* hexagonal LaCl3, -2.4% equibiaxial strain in (0001): HSE06@PBE theoretical band gap 6.82 eV [observed: unstrained LaCl3 (P63/m): band gap 7.0 eV]
* WCrB8 [#12]: RPBE theoretical band gap 0.00 eV
* Ba3HfZr2O9 [#65], lattice fixed to that of Pb3HfZr2O9: HSE06@PBE theoretical band gap 5.19 eV
* NbPt3S6Se2 [#10], at 8 GPa: PBE+D3(BJ) theoretical band gap 0.00 eV
* MgZn3S4 [#25], +3% equibiaxial strain in (001): WC theoretical band gap 1.88 eV [observed: Zn0.75Mg0.25S (alloy, P63mc): band gap 3.95 eV (film, 300 K, optical transmission)]
* PbSnS2 [Pmm2]: DFT-PBEsol theoretical band gap 0.00 eV [observed: PbSnS2 (Pnma): optical gap 1.05 eV]
* rock-salt LiCl, -2% uniaxial strain parallel to [111]: DFT-HSE06 theoretical band gap 7.61 eV [observed: unstrained LiCl (Fm-3m): band gap 9.4 eV]
* Ta3SbN4O4 [#8]: DFT-r2SCAN theoretical band gap 2.59 eV
* La2PbSnO6 [#148], +1% equibiaxial strain in (0001): DFT (LDA) theoretical band gap 2.03 eV
* GeC [#119]: GFN1-xTB (tight binding) theoretical band gap 0.00 eV
* Cd3ZnS2Se2 [#156]: DFT-HSE06 theoretical band gap 1.74 eV
* Ta3TiSi8 [#21], +2.4% uniaxial strain parallel to [010]: DFT-r2SCAN theoretical band gap 0.00 eV
* BN [#42], -2.4% equibiaxial strain in (010): HSE06@PBE theoretical band gap 4.75 eV [observed: unstrained BN (h-BN, P63/mmc): band gap 6.1 eV]
* Ga3PAsSb [Imm2], +1% biaxial strain in the (001) plane, other dimensions held: DFT-PBEsol theoretical band gap 0.17 eV
* rock-salt NaF: HSE06@PBE theoretical band gap 8.24 eV [observed: band gap 11.5 eV]
* TiMoSe2S2 [#187]: DFT-r2SCAN theoretical band gap 0.00 eV
* rock-salt CeP: DFT (LDA) theoretical band gap 0.00 eV
* TaNb2VO10 [#6]: DFT-HSE06 theoretical band gap 2.99 eV
* In3AlN4 [#8]: HSE06@PBE theoretical band gap 1.37 eV
* Sn3GeTe4 [#160], (10-10) in-plane biaxial strain of +2.4%, no out-of-plane cell relaxation: r2SCAN+rVV10 theoretical band gap 0.17 eV
* Au [#225]: DFT-r2SCAN theoretical band gap 0.00 eV [observed: band gap 0 eV (a metal, no gap)]
* HfZrSnSiSe8 [#47]: DFT-PBEsol theoretical band gap 0.00 eV
* Al2Ge4O11 [#2]: rev-vdW-DF2 theoretical band gap 2.06 eV
* xenotime YPO4, [100], [001] shear strain component = +2.25%: HSE06@PBE theoretical band gap 7.98 eV [observed: unstrained YPO4 (I41/amd): optical gap 8.55 eV (powder, 7 K, exciton peak in VUV luminescence excitation spectrum)]